Formula	Space group	Case	expt.	Functional	Remark	Result
MoZrGe2	R-3m	-	-	PBE	-	density of states within about 0.2 eV of the Fermi level 0.707 states/eV per atom; mean Fermi velocity 2.963 10⁵ m/s
B2 AlCo	-	-	-	PBE	-	density of states within about 0.2 eV of the Fermi level 0.430 states/eV per atom
Ti2CGe MAX phase	P63/mmc	external pressure of 9 GPa	-	PBEsol	doubtful	density of states within about 0.2 eV of the Fermi level 0.365 states/eV per atom
Ga2La	P6/mmm	-	-	PBEsol	-	density of states within about 0.2 eV of the Fermi level 0.557 states/eV per atom; mean Fermi velocity 4.518 10⁵ m/s; Drude plasma energy (mean over directions) 3.898 eV; Drude plasma energy (in the basal plane) 4.143 eV; Drude plasma energy (along c) 3.355 eV; resistivity times mean free path, ρλ (mean over directions) 16.96 10⁻¹⁶ Ω m²
V2AlC MAX phase	P63/mmc	at 12 GPa	-	r2SCAN	-	density of states within about 0.2 eV of the Fermi level 0.492 states/eV per atom
fluorite-type LaH2	-	-1.5% (001) biaxial strain, out-of-plane dimension fixed	-	PBE	-	density of states within about 0.2 eV of the Fermi level 0.315 states/eV per atom; mean Fermi velocity 5.119 10⁵ m/s; energy relative to the unstrained cell 3.004 meV/atom; mean in-plane stress, positive in tension -2.187 GPa
MoHfN	P3m1	lattice parameters set to HfMoC values	-	PBE	-	density of states within about 0.2 eV of the Fermi level 0.343 states/eV per atom; mean Fermi velocity 5.638 10⁵ m/s
NiTe	P63/mmc	lattice parameters set to PdTe values	-	r2SCAN	doubtful	density of states within about 0.2 eV of the Fermi level 0.724 states/eV per atom
NbC	P63/mmc	-	-	PBE	-	density of states within about 0.2 eV of the Fermi level 0.485 states/eV per atom
TaRuN	P4/nmm	-	-	PBE	-	density of states within about 0.2 eV of the Fermi level 0.726 states/eV per atom
In2Sn	Fm-3m	lattice parameters set to AuIn2 values	-	r2SCAN	doubtful	density of states within about 0.2 eV of the Fermi level 0.187 states/eV per atom; mean Fermi velocity 9.357 10⁵ m/s
IrO2	P42/mnm	-	-	PBEsol	-	density of states within about 0.2 eV of the Fermi level 0.477 states/eV per atom; shear modulus (Hill average) 102.7 GPa; Young's modulus (Hill average) 276.6 GPa; elastic constant C11 332.5 GPa; elastic constant C12 281.8 GPa; elastic constant C13 220.5 GPa
Rh2Ba	Fd-3m	-	-	WC	-	density of states within about 0.2 eV of the Fermi level 1.276 states/eV per atom; largest spin moment on one atom 0.000 μB
hcp Li	P63/mmc	+3% uniaxial strain along [0001]	unstrained Li (Im-3m): plasma energy 6.4 eV (Drude fit to optical data)	PBE	-	density of states within about 0.2 eV of the Fermi level 0.482 states/eV per atom; mean Fermi velocity 7.923 10⁵ m/s; Drude plasma energy (mean over directions) 6.555 eV; Drude plasma energy (in the basal plane) 6.652 eV; Drude plasma energy (along c) 6.358 eV; resistivity times mean free path, ρλ (mean over directions) 9.747 10⁻¹⁶ Ω m²
Ge2SiC	P-4m2	-3% biaxial strain in the (001) plane	-	r2SCAN	-	density of states within about 0.2 eV of the Fermi level 0.055 states/eV per atom; energy relative to the unstrained cell 22.37 meV/atom; mean in-plane stress, positive in tension -7.421 GPa
Ag	-	-3% (001) biaxial strain, out-of-plane dimension fixed	unstrained Ag (Fm-3m): plasma energy 9.1 eV (Drude, interband term separate), plasma energy 9.2 eV (Drude plasma energy), plasma energy 9 eV	r2SCAN	-	density of states within about 0.2 eV of the Fermi level 0.245 states/eV per atom; mean Fermi velocity 15.03 10⁵ m/s; Drude plasma energy (mean over directions) 9.584 eV; Drude plasma energy (in the basal plane) 9.582 eV; Drude plasma energy (along c) 9.588 eV; resistivity times mean free path, ρλ (mean over directions) 8.230 10⁻¹⁶ Ω m²
BaAgAs	P-6m2	-	-	LDA	-	density of states within about 0.2 eV of the Fermi level 0.230 states/eV per atom; mean Fermi velocity 2.014 10⁵ m/s
ScAuAl	P63mc	-	-	r2SCAN	-	density of states within about 0.2 eV of the Fermi level 0.475 states/eV per atom
OsZr	Pm-3m	-	-	r2SCAN	-	density of states within about 0.2 eV of the Fermi level 0.203 states/eV per atom; Drude plasma energy (mean over directions) 4.804 eV; resistivity times mean free path, ρλ (mean over directions) 19.99 10⁻¹⁶ Ω m²
MoTiGe	R3m	-	-	RPBE	-	density of states within about 0.2 eV of the Fermi level 0.919 states/eV per atom; mean Fermi velocity 1.779 10⁵ m/s
ReW	Pm-3m	-	-	PBEsol	-	density of states within about 0.2 eV of the Fermi level 0.861 states/eV per atom; shear modulus (Hill average) 146.5 GPa; Young's modulus (Hill average) 386.7 GPa; elastic constant C11 504.9 GPa; elastic constant C12 284.3 GPa; elastic constant C44 177.2 GPa
Sn2Cu3Pd3	P-6m2	-	-	PBE	-	density of states within about 0.2 eV of the Fermi level 0.435 states/eV per atom
TaHfC2	P4/mmm	-	TaHfC2 (alloy, Fm-3m): Young's modulus 523.8 GPa	PBEsol	-	density of states within about 0.2 eV of the Fermi level 0.268 states/eV per atom; mean Fermi velocity 7.897 10⁵ m/s; shear modulus (Hill average) 222.6 GPa; Young's modulus (Hill average) 534.4 GPa; elastic constant C11 574.2 GPa; elastic constant C12 195.6 GPa
ScSe	Fm-3m	lattice parameters set to ScS values	-	vdW-DF-C09	-	density of states within about 0.2 eV of the Fermi level 0.473 states/eV per atom; mean Fermi velocity 7.863 10⁵ m/s